Calculated properties

With PET-OMAD-S (machine-learned potential), we obtain for beta-cristobalite SiO2 (I-42d) a volume of 15.2 Å³ per atom. In the lab, SiO2 (P3221) shows a volume of 12.54 Å³/atom (diffraction).

Calculations on RuTaN (P4/nmm, tetragonal) with GGA-PBEsol yield a volume of 11.8 Å³ per atom.